Simulation summary

cobalt orthosilicate in I41/amd, no. 141, Al incorporated on the Si sublattice, 1 in 4 by DFT-PBE → D(E) averaged from about 0.4 eV below to about 0.4 eV above EF 0.626 states/eV per atom, spin polarization near EF -94.24 %, net spin magnetization integrated over the cell 25 Bohr magnetons, largest single-site spin moment (m_max) 2.569 Bohr magnetons
(001)-oriented C49 hafnium disilicide surface in Cmcm, no. 63, 7.3 Å film by DFT-PBE (remark: doubtful: it includes the strain energy of another functional's geometry) → surface energy γ 1.52 J/m^2
(010)-oriented Pd2CoTi3Ge3 surface in Amm2, no. 38, 17.2 Å film by DFT-r2SCAN → D(E) averaged from about 0.2 eV below to about 0.2 eV above EF 0.662 states/eV per atom
C15 CaPd2 in Fd-3m, neutral Ca vacancy, 24-atom cell, Pd-rich by DFT-PBEsol → formation enthalpy 0.29 eV
alpha-tin monosulfide by HSEsol → calculated largest Eg near the Fermi energy 1.205 eV, calculated energy gap between occupied and unoccupied states 1.205 eV; vs measured: band gap = 1.15 eV (orthorhombic layered, 80 K, optical absorption)
Heusler LiPd2Ga in Fm-3m, (110) surface, 8.4 Å film by DFT (LDA) → work function 4.20 eV
VTiO4 in P-421m, no. 113 by DFT-PBEsol → cell length a 4.558 Å, c-axis length 5.764 Å, ρ 4.515 g/cc, mean nearest-neighbor separation 1.894 Å, shortest interatomic contact 1.869 Å
Na3SbSeS3 in R3m by DFT-r2SCAN → average volume per atom 24.0 A^3/atom
(110)-oriented CdHgScNa surface in P4mm, no. 99, 7.4 Å film by DFT-PBEsol → mean nearest-neighbor separation 2.945 Å, slab thickness between the outermost nuclei 5.796 Å, shortest interatomic contact 2.833 Å
(11-20)-oriented ZrHf5 surface in P-6m2, no. 187, 4.7 Å film by DFT-PBEsol → work function 3.43 eV
ordered Hg0.5Zn0.5Te in P3m1, no. 156 by DFT (LDA) → calculated energy gap between occupied and unoccupied states 0.142 eV
(110)-oriented zinc-blende indium antimonide surface in F-43m, no. 216, 9.4 Å film by DFT-r2SCAN → EA 3.80 eV; vs measured: electron affinity = 4.59 eV (single crystal, (110) face, photoelectric threshold minus gap)
Ga3Pt2 in P-3m1, no. 164 by DFT-PBE → D(E) averaged from about 0.2 eV below to about 0.2 eV above EF 0.230 states/eV per atom
sinoite (disilicon dinitride oxide), (010) facet, 5.5 Å film by DFT-PBEsol → valence band maximum below the vacuum level 6.41 eV
TiSSe, P incorporated on the S sublattice in a sheet, 1 in 12 by PET-OMat-S (machine-learned potential) → substitutional energy 1.77 eV
(11-20)-oriented ZrBaO2 surface in R3m, no. 160, 7.5 Å film by DFT-PBE → mean nearest-neighbor separation 2.133 Å, slab thickness between the outermost nuclei 6.536 Å, shortest interatomic contact 1.932 Å
Mn2BaP2 in I4/mmm, no. 139, C incorporated on the P sublattice, 1 in 10 by DFT-r2SCAN (remark: doubtful: it includes the strain energy of another functional's geometry) → substitutional energy 2.09 eV
WReS4, sheet by revPBE → work function 4.07 eV
silver tin diselenide in R-3m, no. 166, neutral Se-on-Sn antisite, 28-atom cell by DFT-PBEsol → D(E) averaged from about 0.4 eV below to about 0.4 eV above EF 0.290 states/eV per atom
TiMoTe4 in P-6m2, Sb substituting for Te (next to 3 Mo), 1 in 16 by rev-vdW-DF2 → substitutional energy 0.99 eV
(010)-oriented SnPb2Se2Te surface in Imm2, no. 44, 9.3 Å film by DFT-PBEsol → surface energy γ 0.24 J/m^2
epsilon-SnCu3 in Pmmn, no. 59, Bi incorporated on the Sn sublattice, 25% Bi by DFT-r2SCAN → D(E) averaged from about 0.4 eV below to about 0.4 eV above EF 0.241 states/eV per atom
(0001)-oriented CrSr3N3 surface in P63/m, no. 176, 13.1 Å film by PET-OMat-S (machine-learned potential) → surface energy γ 0.47 J/m^2
V2Ti2SiGe3 in Fmm2, no. 42 by DFT-PBE → average volume per atom 15.2 A^3/atom
r-boron nitride in R3m, no. 160, sheet, 1 layer by LDA (VWN) → calculated band gap 4.54 eV; vs measured: BN (R3m): optical gap = 6.15 eV (film, 1 layer, 4 K, deep-UV reflectance contrast)
ordered Mg0.5Zn0.5F2 in Cmmm, no. 65, neutral interstitial H atom, under -2% of biaxial strain in the (001) plane ({001} on the underlying tetragonal axes), 24-atom cell, from the pure elements by DFT (LDA) → formation enthalpy 2.51 eV
ZnS in Imm2 by DFT-r2SCAN → average volume per atom 19.5 A^3/atom; vs measured: ZnS (10-layer polytype, P63mc): volume = 19.76 Å³/atom (diffraction)
(10-10)-oriented Bi2Nb3Ti3 surface in R32, no. 155, 8.7 Å film by DFT-PBEsol → mean nearest-neighbor separation 2.694 Å, slab thickness between the outermost nuclei 7.022 Å, shortest interatomic contact 2.591 Å
(11-20)-oriented FeNi surface in P-6m2, no. 187, 4.9 Å film by RPBE → D(E) averaged from about 0.2 eV below to about 0.2 eV above EF 0.959 states/eV per atom, spin polarization near EF -62.94 %, largest single-site spin moment (m_max) 3.091 Bohr magnetons
Ta2HfSr3O9 in Cmmm, no. 65 by MACE-MPA-0 (machine-learned potential) → Debye temperature derived from elastic moduli 431.8 K
MoHfAs2 in Imm2, no. 44, neutral interstitial O atom, 36-atom cell by DFT-r2SCAN → D(E) averaged from about 0.4 eV below to about 0.4 eV above EF 0.245 states/eV per atom
Al3Ru2, (001) film, about 7 Å thick by DFT-r2SCAN (remark: doubtful) → D(E) averaged from about 0.2 eV below to about 0.2 eV above EF 0.198 states/eV per atom